Computed values

| formula | space group | system | lab value | method | remark | result |
|---|---|---|---|---|---|---|
| Co2AlGa | Fm-3m | on the lattice of Co2MnGa | - | DFT-PBEsol | - | magnetic moment 0.00 Bohr magnetons per atom |
| monoclinic manganese dichloride (MnCl2) | #12 | applied [010]–[100] shear of +3% | - | DFT-r2SCAN | - | max. atomic spin moment ms 4.413 Bohr magnetons |
| cubic tungstic oxide (WO3) | #221 | [111] axis strained uniaxially by +1.2% | - | DFT-PBEsol | - | strain energy 1.107 meV per atom; uniaxial stress σ (positive in tension) 2.294 GPa |
| trigonal MgNi2O3 | #164 | - | - | PBE+U | - | harmonic average of the effective mass of holes over crystal directions 1.156 m0; max. atomic spin moment ms 1.766 Bohr magnetons |
| tetragonal Cd5Se2Te3 | #119 | - | - | DFT (LDA) | - | harmonic average of the effective mass of holes over crystal directions 0.106 m0 |
| InAlN2 | Cm | - | - | DFT-r2SCAN | - | unit cell dimension a 12.19 Å; length of lattice vector b 3.306 Å; unit cell dimension c 7.920 Å; ρ_calc 5.489 g/cm³; ⟨dNN⟩ 1.954 Å; cell angle beta (conventional cell) 105.1 degrees |
| 2H-WSSe | P63mc | -1% biaxial strain in the (0001) plane | WSSe (P3m1): optical gap = 1.9 eV (film, 1 layer, 0 K, photoluminescence) | r²SCAN+D3(BJ) | - | calculated band gap 1.08 eV |
| hexagonal NbReS4 | #187 | - | - | rev-vdW-DF2 | - | ρ_calc 6.152 g/cm³; ⟨dNN⟩ 2.436 Å; unit cell dimension a 3.280 Å; unit cell dimension c 11.80 Å; ⟨dNN⟩ (Nb site, 6-fold coordination) 2.467 Å |
| YZn5 | P6/mmm | - | volume = 17.00 Å³/atom (diffraction) | rSCAN | - | average volume per atom 16.4 Å³ per atom |
| hexagonal WMoS4 | #187 | - | - | GFN1-xTB (tight binding) | doubtful: it relaxed to a cell whose proportions differ from the given one's by over 8% | shear modulus (VRH average) 30.97 GPa; modulus of elasticity (Hill average) 79.17 GPa; elastic tensor component C11 177.5 GPa; elastic tensor component C12 40.66 GPa; elastic tensor component C13 13.63 GPa |
| C15 LaNi2 | #227 | - | volume = 15.86 Å³/atom (diffraction) | MACE-MPA-0 (machine-learned potential) | - | average volume per atom 16.6 Å³ per atom |
| trigonal InAlSb2 | #156 | keeping the GaAlSb2 lattice | - | DFT-r2SCAN | without LO-TO splitting | maximum zone-center phonon frequency (no LO-TO splitting) 343 cm^-1 |
| Janus SnSSe | P3m1 | at 1.5 GPa | - | DFT (LDA) | - | average volume per atom 22.1 Å³ per atom |
| hexagonal gallium monophosphide | - | (0001) in-plane biaxial strain of -1% | - | GFN1-xTB (tight binding) | - | strain energy 2.306 meV per atom; avg. in-plane stress (+ = tension) -1.657 GPa |
| rhombohedral CuInF4 | #166 | - | - | SevenNet-0 (machine-learned potential) | without LO-TO splitting | maximum zone-center phonon frequency (no LO-TO splitting) 380 cm^-1 |
| Cd3CSe | Pmmm | - | - | DFT-PBE | - | unit cell dimension a 3.870 Å; length of lattice vector b 4.262 Å; unit cell dimension c 6.581 Å; ρ_calc 6.551 g/cm³; ⟨dNN⟩ 2.394 Å |
| hexagonal Cd3Y2In3 | #187 | - | - | PET-OMat-S (machine-learned potential) | without LO-TO splitting | maximum zone-center phonon frequency (no LO-TO splitting) 162 cm^-1 |
| β-GaAlO3 | #12 | uniaxial strain ∥ [010]: +3%, transverse dimensions constant | - | DFT-PBE | - | ⟨dNN⟩ 1.833 Å; shortest Ga–neighbor distance in the first coordination shell 1.977 Å; maximum distance from Ga to its first-shell neighbors 2.140 Å |
| wurtzite indium monophosphide | - | (0001) in-plane biaxial strain of +1% | InP (P63mc): band gap = 1.42 eV (nanostructure, 300 K, photoluminescence) | WC | - | calculated minimum vertical band gap 0.521 eV |
| cubic caesium lead chloride | - | - | - | DFT-PBE | - | calculated minimum vertical band gap 2.201 eV |
| tetragonal Sr2BiNbO6 | #123 | - | - | SevenNet-l3i5 (machine-learned potential) | - | E_f -2.22 eV/atom |
| tetragonal silicon(IV) sulfide | - | (001) in-plane biaxial strain of -0.75% | unstrained SiS2 (I-42d): volume = 21.34 Å³/atom (diffraction) | DFT-r2SCAN | - | average volume per atom 22.1 Å³ per atom |
| orthorhombic CuSbF4 | #65 | pressure: 6 GPa | - | DFT-PBEsol | doubtful | mean density of states in a window of roughly ±0.2 eV centred on EF 0.478 states/eV per atom |
| hexagonal SmFe5In | #194 | - | - | DFT-PBE | - | E_f -0.02 eV/atom |